DFT results

When Na2Ag8Te3Se3 [Pmm2, #25] is calculated with GGA-PBEsol, the volume is 23.3 Å³/atom. We ran GFN1-xTB (tight binding) on Nb2WMoS8 [P-6m2, #187] (+0.5% uniaxial strain parallel to [11-20]) (remark: doubtful: it relaxed to a cell whose proportions differ from the given one's by over 8%) and found that its volume is 16.9 Å³/atom. We ran GFN1-xTB (tight binding) on Ga2Al3P3As2 [R3m, #160] (+1.5% uniaxial strain parallel to [0001]) and found that its volume is 22.3 Å³/atom. When Mn3ZnN [Pm-3m] is calculated with PET-OMat-S (machine-learned potential), the volume is 11.0 Å³/atom. Measurements on it find a volume of 11.88 Å³/atom (diffraction). When Al4P3N [P-43m, #215] is calculated with GGA-PBEsol, the volume is 17.4 Å³/atom. We ran GGA-PBEsol on KPrH2 [P-3m1, #164] and found that its volume is 17.4 Å³/atom. When ordered Ge0.7Si0.3 [R3m, #160] (pressurized to 2 GPa) is calculated with Tersoff (force field), the volume is 21.3 Å³/atom. We ran GGA-PBEsol on NbSiC2 [P3m1] (+2% uniaxial strain along [11-20]) and found that its volume is 12.2 Å³/atom.